First-principles data

At the HSE06 hybrid DFT level, MgZnTe2 [P3m1] shows a calculated band gap of 1.88 eV. According to HSE06 hybrid DFT, B₂PoF₆ [No. 144] has a calculated band gap of 2.27 eV. According to HSE06 hybrid DFT, Ba12Sr4Ca7GeMo8O48 [Cm] has a calculated band gap of 1.67 eV. According to HSE06 hybrid DFT, CuNbF8 [P-1] has a calculated band gap of 3.84 eV. According to r2SCAN+rVV10, Al₁₃Na₃Te₂₀ [No. 146] has a calculated band gap of 1.34 eV. According to evGW0, Al₆Ca₂SrC₆ [No. 62] has a calculated band gap of 2.48 eV. At the DD-RSH-CAM level, B5C6N5 [Cc] shows a calculated band gap of 1.34 eV. According to r2SCANh, TiRa₄O₆ [No. 139] has a calculated band gap of 2.64 eV. At the GW (G0W0@r2SCAN) level, SrNd3Al2O7N [Amm2] (remark: 4f levels left out) shows a calculated band gap of 3.35 eV. At the r2SCAN meta-GGA level, AlInMg₂O₅ [No. 160] shows a calculated band gap of 3.29 eV. According to r2SCAN+rVV10, Sn₃Zn₂CdN₆ [No. 122] has a calculated band gap of 0.21 eV. According to HSE06 hybrid DFT, TaRb₃Te₄ [No. 62] has a calculated band gap of 2.20 eV. At the r2SCAN0 level, AuCa₇Sr₈O₁₆ [No. 12] shows a calculated band gap of 2.73 eV. According to HSE06 hybrid DFT, Mo₆CaO₁₂ [No. 87] has a calculated band gap of 1.57 eV. In the lab, SiO2 (amorphous) shows a band gap of 8.9 eV (approximate). At the DD-r2SCANH level, α-cristobalite SiO₂ [No. 92] shows a calculated band gap of 10.51 eV. According to HSE06 hybrid DFT, CoGa₃B₄O₁₂ [No. 2] has a calculated band gap of 4.24 eV. As measured, SrCu2O2 (I41/amd) has a band gap of 3.2 eV (p-type). At the HSE06 hybrid DFT level, SrCu2O2 [C2/m] shows a calculated band gap of 2.27 eV. According to HSE06 hybrid DFT, V₄Ga₂O₉ [No. 165] has a calculated band gap of 2.40 eV. At the GW (G0W0@r2SCAN) level, Na3SbO [P-1] (start: r²SCAN) shows a calculated band gap of 1.54 eV. At the r2SCAN meta-GGA level, AlPtLi₂ [No. 216] shows a calculated band gap of 0.00 eV. According to GGA-PBEsol, LuAlO3 [Pnma] has a calculated band gap of 5.84 eV. According to HSE06 hybrid DFT, Mg₃Ca₃Ag₄Li₂F₁₈ [No. 127] has a calculated band gap of 4.32 eV. According to HSE06 hybrid DFT, TaTiAlO₆ [No. 102] has a calculated band gap of 3.67 eV. According to DD-RSH-CAM with spin-orbit coupling, ordered Mg₀.₂Zn₀.₈Te [No. 82] has a calculated band gap of 2.71 eV. Experiment gives Cu2S (chalcocite, P21/c) a band gap of 1.2 eV (direct). According to HSE06 hybrid DFT, Cu₂S [No. 4] has a calculated band gap of 1.61 eV. At the DD-r2SCANH level, TiBe₂O₄ [No. 148] shows a calculated band gap of 6.98 eV. When Bi4Si3O12 (I-43d) is measured, the optical gap is 4.35 eV (single crystal, transmission cut-off wavelength). According to HSE06 hybrid DFT, eulytine (Bi₄Si₃O₁₂) has a calculated band gap of 5.33 eV. According to HSE06 hybrid DFT, Sc₃GeN₂ [No. 194] has a calculated band gap of 0.00 eV. At the HSE06 hybrid DFT level, Nd2GaIrO6 [P21/c] (remark: 4f levels left out) shows a calculated band gap of 3.24 eV. At the r2SCAN meta-GGA level, Be2GaGe2N5 [Cmc21] shows a calculated band gap of 2.81 eV. According to HSE06 hybrid DFT, TcIn₃₀MgSe₄₀S₈ [No. 1] has a calculated band gap of 0.81 eV. At the r2SCAN meta-GGA level, Sn₃I₄Br₂ [No. 43] shows a calculated band gap of 2.38 eV.